Simulation summary

Task: estimate the HSE06+D3 result for green phase BaY2CuO5.
Answer: unit-cell parameter a 12.027 angstrom, lattice parameter b 5.598 angstrom and lattice parameter c 7.053 angstrom
Measurements on BaY2CuO5 (Pnma) find a = 12.188, b = 5.662, c = 7.132 Å (diffraction, on the paper's own axes).

Q: What does DFT (PBE) give for NaMgF3 (Pnma)?
A: The stiffness matrix element C33 is 116 GPa, the stiffness matrix element C44 is 38.1 GPa and the stiffness matrix element C66 is 41.6 GPa.

Q: What does DFT (r2SCAN) give for zinc-blende InP?
A: The heat of formation is -0.38 eV atom⁻¹.
When InP (F-43m) is measured, the formation enthalpy is -75 kJ/mol (298 K, thermochemical tables).

Q: What does revPBE+D3 give for L12 NbRh3?
A: The average volume per atom is 14.1 Å³/atom.
Experimentally, it has a volume of 14.34 Å³/atom (diffraction).

Q: What does DFT (r2SCAN) give for Ba5In4Te4S7 (Imm2)?
A: The average volume per atom is 32.6 Å³/atom.
Experiment gives it a volume of 31.43 Å³/atom (293 K, diffraction).

Task: estimate the DFT (LDA) result for BaMn2P2 (I4/mmm).
Answer: stiffness matrix element C33 117 GPa, stiffness matrix element C44 60.7 GPa and stiffness matrix element C66 78.3 GPa

Task: estimate the optB88-vdW result for ZnBr2 (I4_1/acd).
Answer: average volume per atom 29.0 Å³/atom
Experiment gives it a volume of 29.42 Å³/atom (diffraction).

Task: estimate the B3LYP result for orthorhombic GdFeO3 (remark: the highest of several in any direction).
Answer: ω_LO(Γ) 614 cm^-1

Q: What does DFT (r2SCAN) give for Pd3Si (Pnma)?
A: The unit-cell parameter a is 5.864 angstrom, the lattice parameter b is 7.556 angstrom and the lattice parameter c is 5.272 angstrom.
When it is measured, a = 5.735, b = 7.555, c = 5.26 Å (diffraction, on the paper's own axes).

Q: What does B3LYP give for Ca4Al6WO16 (I-43m)?
A: The stiffness matrix element C33 is 115 GPa, the stiffness matrix element C44 is 56.7 GPa and the stiffness matrix element C66 is 56.7 GPa.

Q: What does DFT (LDA) give for GaCl3 (C2/m)?
A: The heat of formation is -1.26 eV atom⁻¹.
Experimentally, it has a formation enthalpy of -525 kJ/mol (298 K, thermochemical tables).

Q: What does DFT (LDA) give for tetragonal CsO2 (I4/mmm)?
A: The average volume per atom is 20.6 Å³/atom.
When it is measured, the volume is 24.55 Å³/atom (diffraction).

Task: estimate the revPBE+D3 result for EuTiO3 (Pm-3m).
Answer: stiffness matrix element C33 344 GPa, stiffness matrix element C44 95.2 GPa and stiffness matrix element C66 95.2 GPa
As measured, EuTiO3 (Pm-3m) has a C44 of 116.3 GPa (cubic perovskite, single crystal, 288 K, resonant ultrasound spectroscopy).

Q: What does PBE+D3 give for LiOH (P4/nmm)?
A: The unit-cell parameter a is 3.512 angstrom and the lattice parameter c is 4.095 angstrom.
In the lab, LiOH (P4/nmm) shows a = 3.549, c = 4.334 Å (tetragonal, single crystal, single-crystal neutron diffraction).

Q: What does r2SCAN+rVV10 give for Fe3Al (Fm-3m)?
A: The net magnetization is 1.84 μ_B/atom.
In experiments on it, the saturation moment per atom is 1.3 μB.

Task: estimate the optB88-vdW result for CsSc(SeO3)2 (Pnma).
Answer: unit-cell parameter a 17.544 angstrom, lattice parameter b 5.670 angstrom and lattice parameter c 6.886 angstrom
Experiment gives it a = 17.48, b = 5.604, c = 6.992 Å (298 K, diffraction, on the paper's own axes).